Calculations on double perovskite Ba₂LuNbO₆ with r²SCAN yield a calculated band gap of 3.50 eV. Calculations on KLiTe (space group No. 129) with HSE06 yield a calculated band gap of 3.28 eV. With HSE06, we obtain for hexagonal LiZnSb (space group P63mc) a calculated band gap of 1.03 eV. Calculations on Na2TiF6 (space group P321) with HSE06 yield a calculated band gap of 7.23 eV. Calculations on CsPbBr₃ (cesium lead bromide) (space group No. 63) with HSE06 yield a calculated band gap of 3.47 eV. With r²SCAN, we obtain for Ir₂CdB₂ (space group No. 139) a calculated band gap of 0.00 eV. Calculations on NaAgCdS₂ (space group No. 156) with HSE06 yield a calculated band gap of 0.94 eV. With HSE06, we obtain for Cs₂KYCl₆ (space group No. 225) a calculated band gap of 6.62 eV. With r2SCAN+D4, we obtain for β-HfNBr (space group R-3m) a calculated band gap of 2.16 eV. Calculations on Hg₃CdTe₄ (space group No. 215) with HSE06 yield a calculated band gap of 0.33 eV. In the lab, Cu2MgSiS4 (Pmn21) shows a band gap of 3.2 eV (orthorhombic). Calculations on wurtz-stannite Cu₂MgSiS₄ with HSE06 yield a calculated band gap of 3.07 eV. Calculations on YOBr (space group P4/nmm) with HSE06 yield a calculated band gap of 5.69 eV. In experiments on Ba2YNbO6 (Fm-3m), the band gap is 3.8 eV (powder, diffuse reflectance). With HSE06, we obtain for Ba2YNbO6 (space group I4/m) a calculated band gap of 4.61 eV. Calculations on KTlSe₂ (space group No. 166) with r²SCAN yield a calculated band gap of 0.59 eV. Experimentally, BaMoO4 (I41/a) has an optical gap of 4.3 eV (scheelite, powder, solid-state synthesis at 900 C, crystallite size 154 nm, UV-Vis absorption). With HSE06, we obtain for scheelite-type barium molybdate (space group No. 88) a calculated band gap of 5.59 eV. With DD-RSH-CAM with spin-orbit coupling, we obtain for K₂PbO₃ (potassium plumbate) (space group No. 36) a calculated band gap of 4.33 eV. With r2SCAN+rVV10, we obtain for K₄BeP₂ (space group No. 166) a calculated band gap of 1.53 eV. Calculations on LiBeAs (space group No. 129) with HSE06 yield a calculated band gap of 1.57 eV. With HSE06, we obtain for Li₂TiF₆ (lithium hexafluorotitanate) (space group No. 136) a calculated band gap of 6.79 eV. With HSE06, we obtain for KSbSe₂ (space group No. 166) a calculated band gap of 1.22 eV. Calculations on half-Heusler LiMgSb with r2SCAN+rVV10 yield a calculated band gap of 1.47 eV. In experiments on NaSbSe2 (Fm-3m), the band gap is 1.3 eV (298 K, approximate). Calculations on NaSbSe₂ (space group No. 166) with HSE06 yield a calculated band gap of 1.15 eV.